Simulation summary

| compound | symmetry | case | measured | functional | remark | result |
|---|---|---|---|---|---|---|
| BaLiP | P6_3/mmc | - | - | DFT-r2SCAN | - | atomic volume 25.7 A^3/atom |
| SnIn2ZnP4 | I-4 | - | - | r2SCAN, without spin-orbit coupling, over all directions | - | effective mass of electrons 0.10 mₑ |
| AlFeY | Imma | - | - | DFT-r2SCAN | - | formation energy per atom -0.27 eV/atom |
| olivine-type GaYCaO4 | - | - | - | DFT-r2SCAN | - | formation energy per atom -3.10 eV/atom |
| GdNi3Al9 | R32 | - | - | r2SCAN+DMFT at 600 K with a fixed double counting, paramagnetic | - | PM-state E_gap (DMFT) 0.0 eV; DMFT mass enhancement 1.04; DMFT-calculated electronic heat capacity coefficient per f.u. 5.6 mJ/(mol K²); largest single-axis instantaneous local moment from dynamical mean-field theory 0.93 μB; largest long-lived local moment of the paramagnet along a single axis from dynamical mean-field theory 0.01 μB |
| Ag2SiO3 | P2_12_12_1 | - | - | r2SCAN+rVV10 | - | formation energy per atom -1.60 eV/atom |
| AlCaSiH | P3m1 | - | - | G0W0 from r2SCAN | - | theoretical difference between the direct and fundamental G0W0 band gaps without excitonic effects 0.66 eV |
| Al11O15N | P1 | - | - | DFT-r2SCAN | - | formation energy per atom -3.13 eV/atom |
| BaCaSn | Pnma | (112) surface | - | r2SCAN+rVV10 | - | surface energy per unit area 0.75 J/m2 |
| FeTaSi2 | Pbam | - | - | DFT-r2SCAN | - | atomic volume 12.9 A^3/atom |
| ZnTi3N | Cmcm | (010) face | - | DFT-r2SCAN | - | surface energy per unit area 1.94 J/m2 |
| Ba2HCl2F | P4/nmm | - | - | AFQMC on cohesion (with the RPA's size correction) | - | E_coh (AFQMC) 4.35 eV/atom; relative correlation contribution to the cohesive energy 23 % |
| LuZnFeO4 | C2/m | - | - | DFT-HSE06 | - | atomic volume 12.2 A^3/atom |
| RhMn2 | Cmcm | - | - | DFT-r2SCAN | - | magnetization M 0.00 μ_B/atom |
| Hf7N8 | P-1 | - | - | DFT-r2SCAN | - | atomic volume 12.2 A^3/atom |
| NpSr3O6 | R-3 | - | - | DFT-r2SCAN | the magnetic order is undecided | magnetization M 0.00 μ_B/atom |
| Fe2O9S2 | C2/m | - | - | r2SCAN+U | - | largest atomic magnetic moment 3.71 μB; μ0M 0.00 T; energetic preference for ferromagnetism over the lowest-lying alternative ordering -200 meV per magnetic atom |
| Bi3RhMn | Cmmm | - | - | DFT-r2SCAN | - | magnetization M 0.00 μ_B/atom |
| AgCu2F6 | C2/m | - | - | r2SCAN+U | - | magnetization M 0.00 μ_B/atom |
| Ti2ON | P4/mmm | - | - | DFT-r2SCAN | - | magnetization M 0.00 μ_B/atom |
| MgKH3 | Pm-3m | (210) face | - | DFT-r2SCAN | - | surface energy per unit area 0.59 J/m2 |
| Sc4AuCd3 | P4/mmm | (102) surface | - | DFT-r2SCAN | - | vacuum work function 3.57 eV |
| CuMgP | F-43m | - | - | DFT-r2SCAN | - | formation energy per atom -0.40 eV/atom |
| C15 Zn2Zr | - | - | - | DFT-r2SCAN | - | incompressibility 113 GPa |
| calcite-type SrCO3 | R-3c | - | - | DFT-HSE06 | - | theoretical minimum direct band gap 6.69 eV |
| AuBa | Pnma | - | - | DFT-r2SCAN | - | rigidity modulus 13 GPa; Young modulus 34 GPa |
| ScPS4 | P-1 | - | - | r2SCAN+rVV10 | - | incompressibility 24 GPa |
| spinel Cr2ZnO4 | - | - | volume 10.32 Å³/atom (298 K, diffraction) | DFT-HSE06 | - | atomic volume 10.3 A^3/atom |
| SnAs2S6 | R3 | - | - | r2SCAN+rVV10 | - | incompressibility 22 GPa |
| orthorhombic MgKCl3 | - | - | - | DFT-r2SCAN | - | atomic volume 24.1 A^3/atom |
| C5H10N2F2 | C2/c | - | - | the RPA on formation and cohesion (on r2SCAN's orbitals) | - | cohesive energy in the random-phase approximation 3.99 eV/atom; RPA-calculated E_form -0.32 eV/atom |
| Ni3Fe7 | C2/m | (310) face | - | DFT-r2SCAN | - | surface energy per unit area 2.48 J/m2 |